Experimentally, unstrained Co0.75Mn0.25 (alloy, Fm-3m) has a saturation moment per atom of 0.5 μB (magnetisation). GGA-PBEsol predicts that the Mn-Co compound MnCo$_{3}$ (#194) (-1% biaxial strain in the (0001) plane) (remark: doubtful) has a magnetic moment of 0.47 μB/atom. PET-OMat-S (machine-learned potential) predicts that Ba5SnS6 (C2/m) (+3% biaxial strain in the (100) plane) has an energy relative to the unstrained cell of 11.74 meV/atom and a mean in-plane stress, positive in tension of 1.925 GPa. HSEsol gives Cd$_{2}$Na$_{2}$AsP (#115) a calculated smallest direct gap of 0.443 eV. r2SCAN+rVV10 predicts that Mo$_{2}$HfSe$_{2}$Te$_{4}$ (#156) has a formation energy of -0.64 eV/atom. r²SCAN predicts that MgAgScSe3 (Cm) has an electron effective mass of 1.48 m_e. GGA-PBEsol predicts that the Nb-Sn compound Nb$_{4}$Sn$_{3}$ (#139) has a density of states within about 0.2 eV of the Fermi level of 0.642 states/eV per atom. rVV10 predicts that C$_{4}$H$_{6}$N$_{6}$O$_{3}$ (#15) (at 4 GPa) (remark: doubtful) has a hole mass (harmonic mean over directions) of 3.282 m_e. mBEEF predicts that Ni$_{2}$SbPO$_{8}$ (#44) has a magnetic moment of 0.17 μB/atom. PET-OMat-S (machine-learned potential) gives the Ni-Cu compound Ni$_{5}$Cu$_{7}$ (#156) (+1.2% biaxial strain in the (0001) plane) a volume of 11.5 Å³/atom. PET-OMat-S (machine-learned potential) predicts that the Ca-Pd-Pt-Al compound Ca$_{2}$PdPt$_{5}$Al$_{4}$ (#65) has a formation energy of -1.00 eV/atom. LDA gives C$_{7}$H$_{6}$IN$_{3}$O$_{4}$S$_{2}$ (#1) (remark: doubtful) a hole mass (harmonic mean over directions) of 4.890 m_e. GGA-PBEsol predicts that the Sc-Ir-In compound Sc$_{5}$IrIn$_{4}$ (#123) (+1% biaxial strain in the (001) plane, other dimensions held) has a density of states within about 0.2 eV of the Fermi level of 0.813 states/eV per atom, an energy relative to the unstrained cell of 1.924 meV/atom and a mean in-plane stress, positive in tension of 1.634 GPa. r²SCAN gives the Ag-In-Bi compound Ag$_{4}$InBi (#216) (remark: doubtful) a transverse speed of sound in a polycrystal of 1.130 km/s and an elastic Debye temperature of 138.6 K. PET-OMat-S (machine-learned potential) predicts that the Hf-Bi compound HfBi$_{2}$ (#62) has a formation energy of -0.05 eV/atom. PBEsol+SOC gives manganese aluminum (#221) (spins up-up-down-down) a magnetic moment of 0.00 μB/atom. rev-vdW-DF2 predicts that GeSb$_{2}$SeTe$_{3}$ (#6) has a lattice constant a of 7.285 Å, a lattice constant b of 4.219 Å, a lattice constant c of 13.85 Å, a density of 6.168 g/cm³, a mean distance to the nearest neighbour of 2.926 Å and a β of the conventional cell of 100.3 °. vdW-DF3-opt1 gives NiAs-type vanadium(II) sulfide (#194) a density of states within about 0.2 eV of the Fermi level of 0.755 states/eV per atom and a mean Fermi velocity of 3.605 10⁵ m/s. LDA gives the Nb-Mn-Ni compound NbMnNi$_{2}$ (#139) (spins parallel) a volume of 11.8 Å³/atom. HSE06 predicts that hafnium molybdenum zirconium nitride (HfMoZr$_{4}$N$_{6}$) (#6) (+2.4% uniaxial strain along [001], other dimensions held) has a density of states within about 0.4 eV of the Fermi level of 0.252 states/eV per atom. r²SCAN predicts that SnCd$_{2}$Cu$_{4}$SiS$_{2}$Se$_{6}$ (#8) (+1% uniaxial strain along [001]) has an energy relative to the unstrained cell of 0.471 meV/atom and a uniaxial stress, positive in tension of 0.678 GPa. PET-OMAD-S (machine-learned potential) predicts that hafnium tantalum tungsten germanide (HfTaW$_{2}$Ge$_{2}$) (#99) (on the lattice of HfTaV2Ge2) has an elastic constant C11 of 315.9 GPa, an elastic constant C12 of 384.1 GPa, an elastic constant C13 of 130.0 GPa, an elastic constant C33 of 471.2 GPa and an elastic constant C44 of 64.32 GPa. HISS+SOC gives the Zr-Cu-Ga compound ZrCuGa (#194) a density of states within about 0.2 eV of the Fermi level of 0.518 states/eV per atom. r²SCAN gives lutetium nickel silicide (LuNiSi) (#109) (on the lattice of CeNiSi) an elastic constant C33 of 156.8 GPa, an elastic constant C44 of 44.03 GPa, a Poisson's ratio (Hill average) of 0.269, a longitudinal speed of sound in a polycrystal of 4.290 km/s, a transverse speed of sound in a polycrystal of 2.412 km/s and an elastic Debye temperature of 301.1 K. MACE-MPA-0 (machine-learned potential) predicts that hafnium iron nitride (Hf$_{2}$FeN) (#166) has a volume of 14.1 Å³/atom. In the lab, unstrained Pt3Fe (isoferroplatinum, Pm-3m) shows a density of 18.41 g/cm³ (calculated from X-ray cell). GGA-PBEsol gives L12 Pt$_{3}$Fe (-0.8% biaxial strain in the (001) plane) (remark: not the ground state) a density of 18.69 g/cm³, a mean distance to the nearest neighbour of 2.705 Å, a shortest distance from Fe to its first shell of neighbours of 2.705 Å, a longest distance from Fe to its first shell of neighbours of 2.729 Å and a strain normal to the (001) plane of 0.922 %. GGA-PBEsol predicts that the Ca-La-Au-Cu compound CaLaAuCu (#216) (remark: without LO-TO splitting) has a highest zone-center phonon of 177 cm-1. AM05 gives titanium tantalum ruthenium silicide (TiTaRu$_{2}$Si$_{4}$) (#99) (remark: doubtful: it includes the strain energy of another functional's geometry) a formation energy of -0.48 eV/atom. HSE06 gives C15 uranium dialuminide (remark: doubtful) a volume of 19.4 Å³/atom. Measurements on Au2Pb (Fd-3m) find a volume of 20.75 Å³/atom (diffraction). GGA-PBEsol gives the Au-Pb compound Au$_{2}$Pb (#225) a volume of 23.8 Å³/atom. PBEsol+DMFT gives VMn2Ge (P4/mmm) (on the lattice of VMn2Si) a largest lasting moment of a d shell in the paramagnet of 0.452 μB, a largest instantaneous moment of a d shell of 1.907 μB and a mass enhancement of the quasiparticles of 1.580. DD-RSH-CAM predicts that C$_{34}$H$_{26}$ (#2) (at 0.5 GPa) has a calculated smallest direct gap of 3.433 eV. GGA-PBEsol gives PbCu$_{8}$Ca$_{4}$GeAs$_{6}$ (#121) a formation energy of -0.48 eV/atom.